DFT results

According to TM, Ru_Pd in delafossite PdCoO2 (#166) (sublattice concentration 1/7) (remark: doubtful: differences from other cells or methods may come from unequal k-meshes, smearings or other settings) has a largest spin moment on one atom of 1.163 μB. According to DD-PBE0, neutral Vac_Cs (site 2 of 2) in ordered Cs0.6Li0.4Br (#44) (30-atom supercell) has a largest spin moment on one atom of 0.150 μB. According to GGA-PBEsol, the (11-20) surface of CsFeGaF6 (P312) (8.1 Å film) has a largest spin moment on one atom of 3.477 μB. According to r²SCAN+D3(BJ), CuAlF6 (#148) has a largest spin moment on one atom of 1.205 μB. At the GGA-PBEsol level, the (100) surface of Mn2Fe3 (C2/m) (17.2 Å film) (remark: doubtful) shows a largest spin moment on one atom of 2.647 μB. At the HSE level, Mo4AlS8 (I-4m2) shows a largest spin moment on one atom of 0.202 μB. At the HSE level, the (010) surface of Ba2CoN2 (C2/m) (5.6 Å film) (remark: doubtful: the cells may be in different spin or electronic states, so their differences needn't come from the stated change) shows a largest spin moment on one atom of 1.257 μB. At the rVV10 level, a vanadium atom occupying an antimony lattice site in SnSb2Te4 (#166) (sublattice concentration 1/8) shows a largest spin moment on one atom of 2.230 μB. At the HSE12s level, Co4PtNi8 (#12) (remark: doubtful: the cells may be in different spin or electronic states, so their differences needn't come from the stated change) shows a largest spin moment on one atom of 2.448 μB. According to TM, Rb2CdNiF6 (#225) (remark: not the ground state) has a largest spin moment on one atom of 1.725 μB. At the r²SCAN level, xenotime-type DyAsO4 shows a largest spin moment on one atom of 4.849 μB. At the PBEsol+U level, NiWO4(001) (#14) (slab thickness = 7.5 Å) shows a largest spin moment on one atom of 1.730 μB. At the TASK level, the (001) surface of ErMnO3 (Pnma) (5.2 Å film) shows a largest spin moment on one atom of 3.746 μB. As measured, RbFeS2 (C2/c) has an ordered moment of 1.8 μB (powder, for Fe, neutron diffraction). According to r²SCAN, RbFeS2 (#71) has a largest spin moment on one atom of 3.320 μB. According to HSE, AgMnBr3 (#12) has a largest spin moment on one atom of 4.675 μB. According to HSE, NaCuF3(100) (#62) (slab thickness = 5.6 Å) has a largest spin moment on one atom of 0.824 μB. According to HSE, Ca2CoMoO6 (I4/m) has a largest spin moment on one atom of 2.692 μB. According to DFT-LDA, Na4H12N8C8O11F (Cm) has a largest spin moment on one atom of 0.234 μB. At the r²SCAN level, KIrF6(11-20) (#166) (slab thickness = 7.6 Å) shows a largest spin moment on one atom of 1.054 μB. According to DFT-LDA, CaVO2 (C2/m) has a largest spin moment on one atom of 2.089 μB. At the r²SCAN+rVV10 level, RbK2OsO4(100) (#119) (slab thickness = 9.5 Å) shows a largest spin moment on one atom of 0.574 μB. At the r²SCAN level, FeTeO3F(001) (#14) (slab thickness = 12.3 Å) (remark: not the ground state) shows a largest spin moment on one atom of 3.959 μB. According to HSEsol, a (001)-oriented film of Co2Ni (parent-cubic {100} orientation, thickness of about 10 Å, with replacement of the outermost cobalt by ruthenium) has a largest spin moment on one atom of 2.209 μB. According to r²SCAN+rVV10, CsMoO3 (P21/m) has a largest spin moment on one atom of 0.910 μB.